a (11-20)-oriented trigonal AlIn<sub>2</sub>Sb<sub>2</sub>As surface (space group P3m1, no. 156) (4.4 Å thick layer) was studied in DFT (PBE), where its electron affinity equals 3.55 eV.
A free-standing 2D crystal of CrVO<sub>2</sub>Cl<sub>2</sub> was studied in PBE+D2, where its net spin moment equals 0.83 μB per atom.
The (001) surface of W2MoSi6 (space group C222) (19.8 Å film) was studied in DFT (PBE), where its work function Φ equals 4.25 eV.
The (010) surface of GaB2N2As (space group Cm) (4.5 Å film) was studied in DFT (LDA), where its surface formation energy equals 0.99 J m-2.
Within PET-OMAD-S+D3(BJ) (machine-learned potential), a phosphorus substitutional on arsenic in chalcopyrite MgSiAs<sub>2</sub> (space group I-42d, no. 122) (1 in every 16 substituted) is found to have a ΔE<sub>sub</sub> of -0.29 eV.
Within DFT (LDA), a free-standing 2D crystal of orthorhombic MoSSe (space group Pnma, no. 62) (3-layer stack) is found to have an ionisation energy of 5.38 eV.
A neutral beryllium vacancy in orthorhombic BeBr<sub>2</sub> (space group Ibam, no. 72) (supercell of 30 atoms) was studied in rev-vdW-DF2, where its calculated widest gap in the density of states around E<sub>F</sub> equals 4.533 eV and its calculated electronic gap between occupied and empty levels equals 0.000 eV.
Within HSE06+D3(BJ), the (11-20) surface of LiInTe2 (space group P3m1) (6.8 Å film) is found to have an electron affinity of 3.95 eV.
Within rVV10+SOC, a (1 0 0)-oriented D022 Al<sub>3</sub>Nb surface (7.7 Å thick layer) is found to have a density of states N(E) averaged over approximately E<sub>F</sub> ± 0.2 eV of 0.596 states/eV per atom.
Within DFT (LDA), monoclinic ordered W<sub>0.5</sub>Mo<sub>0.5</sub>Se<sub>0.25</sub>S<sub>0.25</sub>Te<sub>1.5</sub> (space group Pm, no. 6) is found to have a calculated band gap of 0.58 eV.
Within DFT (PBEsol), orthorhombic MoW<sub>2</sub>Ta (space group Cmm2, no. 35) is found to have a length of lattice vector a of 3.171 Å, a unit-cell parameter b of 4.514 Å, a cell length c of 8.956 Å, a mass per unit volume of 16.70 g/cm3, a ⟨d<sub>NN</sub>⟩ of 2.718 Å and a minimum distance between any two atoms of 2.700 Å.
A selenium substitutional on bromine in cubic ordered Cs<sub>0.25</sub>K<sub>0.75</sub>Br (space group Im-3m, no. 229) (doped with 25% selenium) was studied in DFT (PBE), where its total spin magnetic moment of the cell equals 1 Bohr magnetons and its maximum site-projected spin moment equals 0.347 Bohr magnetons.
A nitrogen substitutional on oxygen (site 4 of 4) in orthorhombic Ti<sub>2</sub>PbBaO<sub>6</sub> (space group Pmm2, no. 25) (doped with 16.7% nitrogen) was studied in revTPSS, where its calculated widest gap in the density of states around E<sub>F</sub> equals 0.603 eV and its calculated electronic gap between occupied and empty levels equals 0.000 eV.
α-cristobalite GeO<sub>2</sub> was studied in PBE+D3 (remark: doubtful: it includes the strain energy of another functional's geometry), where its ΔE<sub>f</sub> equals -1.59 eV atom⁻¹. Experiment gives GeO2 (phase not stated) a formation enthalpy of -128.6 kcal/mol (298 K).
Within RPBE, the (110) surface of rock-salt CsF (space group Fm-3m) (17.1 Å film) is found to have an electron affinity of 0.87 eV.
monoclinic ordered Mg<sub>0.25</sub>Cd<sub>0.5</sub>Zn<sub>0.25</sub>S (space group Pm, no. 6) was studied in DFT (r2SCAN), where its ΔE<sub>f</sub> equals -1.06 eV atom⁻¹.
Within DFT (PBE), TiIn3O6 (space group R3) is found to have a mean atomic volume of 12.7 Å³ per atom.
A free-standing 2D crystal of rhombohedral SbI<sub>3</sub> (3-layer stack) was studied in PBE+D3(BJ), where its ionisation energy equals 5.98 eV.
Within DFT (LDA), hexagonal Na3Sb (space group P63/mmc) is found to have a mean atomic volume of 27.7 Å³ per atom. As measured, Na3Sb (P63/mmc) has a volume of 29.48 Å³/atom (diffraction).
rock salt PbS was studied in SevenNet-l3i5 (machine-learned potential), where its mean atomic volume equals 27.1 Å³ per atom. When it is measured, the volume is 26.06 Å³/atom (250 K, diffraction).
N substituting for S in pyrite-type OsS2 (space group Pa-3) (1 in 32) was studied in DFT (PBEsol) (remark: doubtful), where its density of states N(E) averaged over approximately E<sub>F</sub> ± 0.4 eV equals 0.164 states/eV per atom.
Within DFT (PBE), a titanium substitutional on aluminum (6-fold site) in monoclinic Al<sub>3</sub>YN<sub>4</sub> (space group C2/m, no. 12) (1 in every 12 substituted) (remark: doubtful: the moment doesn't fit the electron count, so bands are partly filled on this k-mesh) is found to have a calculated widest gap in the density of states around E<sub>F</sub> of 1.220 eV and a calculated electronic gap between occupied and empty levels of 0.000 eV.
The (001) surface of Ir2Co3 (space group Immm) (6.5 Å film) was studied in DFT (PBE), where its density of states N(E) averaged over approximately E<sub>F</sub> ± 0.2 eV equals 1.619 states/eV per atom, its spin polarization near the Fermi level equals -20.18 % and its maximum site-projected spin moment equals 1.760 Bohr magnetons.
Neutral interstitial germanium in trigonal GeSi<sub>5</sub> (space group P3m1, no. 156) (supercell of 36 atoms) was studied in DFT (PBE), where its calculated electronic gap between occupied and empty levels equals 0.035 eV.